We ran PBE+D3(BJ) on Ca$_6$As$_3$Br$_2$Cl (P31m, trigonal) and found that its computed smallest direct gap is 1.864 eV. We ran HSE06@PBE on ordered BaHf$_{0.5}$Zr$_{0.5}$O$_3$ (P4/mmm, tetragonal) (+4.5% uniaxial strain along [100]) and found that its computed smallest direct gap is 4.927 eV. We ran PBEsol+D3 on BaSr2Sn3O9 (P4/mmm) and found that its computed smallest direct gap is 1.894 eV. We ran HSE06@PBE on ordered AgTa$_{0.5}$Nb$_{0.5}$O$_3$ (R$\bar{3}$, rhombohedral) and found that its computed smallest direct gap is 3.647 eV. When tetragonal spinel LiZnNbO4 (P4322) is calculated with PBE0, the computed smallest direct gap is 6.547 eV. When Al$_3$PAs$_2$ (P3m1, trigonal) (on the lattice of Ga3PAs2) is calculated with HSE, the computed smallest direct gap is 2.797 eV. When γ-GeTe is calculated with rev-vdW-DF2, the computed smallest direct gap is 0.442 eV. We ran PBE0 on GaB$_3$N$_2$P$_2$ (Imm2, orthorhombic) and found that its computed smallest direct gap is 3.319 eV. When ordered Cd$_{0.5}$Hg$_{0.5}$S (P3m1, trigonal) is calculated with HSE06@PBE, the computed smallest direct gap is 1.020 eV. We ran HSE06@PBE on ordered W$_{0.75}$Mo$_{0.25}$Se$_{1.5}$Te$_{0.5}$ (Pm, monoclinic) (-2.4% biaxial strain in the (001) plane) and found that its computed smallest direct gap is 1.192 eV. We ran HSE on Sn2SeTe (Pmn21) and found that its computed smallest direct gap is 1.145 eV. When a two-dimensional (2D) nanosheet of GeSb$_2$Te$_4$ is calculated with HSE06@PBE, the computed smallest direct gap is 0.887 eV. We ran GGA-PBE on Pb$_2$ZrSnSe$_6$ (Cm, monoclinic) and found that its computed smallest direct gap is 0.902 eV. We ran PBE+D4 on Sb$_2$SSeI$_2$ (Pmn2$_1$, orthorhombic) (+2.4% uniaxial strain along [010], other dimensions held) and found that its computed smallest direct gap is 1.497 eV. When ordered Hf$_{0.5}$Zr$_{0.5}$Se$_2$ (I$\bar{4}$m2, tetragonal) is calculated with HSE (remark: doubtful: the step to a band edge, which was taken from another method's bands, may not hold here), the computed smallest direct gap is 0.649 eV. When LiNbO$_3$ (Pnma, orthorhombic) is calculated with GGA-PBE, the computed smallest direct gap is 2.223 eV. In the lab, LiNbO3 (R3c) shows a smallest direct gap of 4.12 eV (optical absorption). When Sr$_2$PbO$_4$ (Pbam, orthorhombic) is calculated with PBE0@PBE, the computed smallest direct gap is 3.555 eV. In the lab, Sr2PbO4 (Pbam) shows a band gap of 1.75 eV (orthorhombic Pbam, powder, 300 K, UV-Vis diffuse reflectance). We ran HSE06@PBE on a two-dimensional (2D) nanosheet of Sn$_2$GeMgO$_4$ (+0.8% uniaxial strain along a shortest lattice vector) and found that its computed smallest direct gap is 3.303 eV. We ran HSE03 on ordered Hf$_{0.5}$Ti$_{0.5}$Se$_2$ (P2$_1$/m, monoclinic) and found that its computed smallest direct gap is 0.945 eV. When ordered AlP$_{0.5}$As$_{0.5}$ (P3m1, trigonal) (-2% uniaxial strain along [0001]) is calculated with GW (G0W0 from PBE), the computed smallest direct gap is 2.637 eV. When CdAlS$_2$Cl (P2/m, monoclinic) (at 1.5 GPa) is calculated with HSE06@PBE, the computed smallest direct gap is 2.560 eV. When ordered Mg$_{0.5}$Zn$_{0.5}$O (P$\bar{4}$m2, tetragonal) is calculated with LDA, the computed smallest direct gap is 2.040 eV. When Mg0.5Zn0.5O (alloy, P63mc) is measured, the band gap is 4.5 eV (film). When Cs3ClBr2 (P-6m2) is calculated with PBEsol+D3(BJ), the computed smallest direct gap is 4.510 eV. When GeSc2Se2Te2 (I-4m2) is calculated with GGA-PBE, the computed smallest direct gap is 0.341 eV. When w-BN (P63mc) is calculated with non-SCC DFTB (tight binding), the computed smallest direct gap is 8.847 eV. When BN (hexagonal (h-BN), P63/mmc) is measured, the smallest direct gap is 6.45 eV (film, doped, 300 K, photocurrent excitation spectroscopy). We ran HSE06@PBE on HfSSe (P$\bar{3}$m1, trigonal) (at 2 GPa) and found that its computed smallest direct gap is 1.888 eV. We ran r²SCAN on Pb3SnTi2O9 (Cmmm) and found that its computed smallest direct gap is 2.737 eV. We ran GGA-PBEsol on Cd$_3$Be$_3$S$_5$Se (P3m1, trigonal) (-1% uniaxial strain along [0001]) and found that its computed smallest direct gap is 1.714 eV. We ran HSE06@PBE on ordered Rb$_{0.5}$K$_{0.5}$MgF$_3$ (Fm$\bar{3}$m, cubic) and found that its computed smallest direct gap is 9.590 eV. We ran HSE06@PBE on Ge3Si3N8 (P-6) (-3% uniaxial strain along [11-20]) and found that its computed smallest direct gap is 4.846 eV. We ran PBE+D3(BJ) on Se (P3$_1$21, trigonal) (-1% uniaxial strain along [11-20]) and found that its computed smallest direct gap is 0.457 eV. As measured, unstrained Se (P3221) has a smallest direct gap of 1.95 eV (at an unstated temperature). We ran HSE06@PBE on alpha-quartz SiO$_2$ (-1% biaxial strain in the (0001) plane) and found that its computed smallest direct gap is 7.877 eV. In the lab, unstrained SiO2 (P42/mnm) shows an optical gap of 8.75 eV (single crystal, 290 K, optical absorption threshold).